Simulation summary

When a 2D form of InGaS₂ is calculated with optB86b-vdW, the calculated band gap is 1.96 eV.
When wurtzite InP (space group P63mc) is calculated with HSE06, the calculated band gap is 1.28 eV. Measurements on InP (P63mc) find a band gap of 1.42 eV (nanostructure, 300 K, photoluminescence).
We ran r2SCAN on tetragonal BaAl₂ZrO₆ (space group P4/mmm, no. 123) and found that its calculated band gap is 2.09 eV.
When monoclinic In₆Se₇ (space group P2₁/m, no. 11) (+2% [100] uniaxial strain) is calculated with HSE06 (remark: doubtful: the step to a band edge, which was taken from another method's bands, may not hold here), the calculated band gap is 0.67 eV. When unstrained In6Se7 (P21/m) is measured, the band gap is 0.73 eV (300 K, microtransmittance).
We ran PBEsol on tetragonal Sc₂Ga₂AlN₅ (space group I4mm, no. 107) and found that its calculated band gap is 0.30 eV.
When β-CuSe (+1.5% [001] uniaxial strain) is calculated with MS2, the calculated band gap is 0.00 eV.
We ran HSE06 on a 2D form of CdSnBr₆ (lattice fixed to that of ZnSnBr₆) and found that its calculated band gap is 3.03 eV.
When trigonal ScAl₄BN₆ (space group P3m1, no. 156) (lattice fixed to that of YAl₄BN₆) is calculated with PBE, the calculated band gap is 2.47 eV.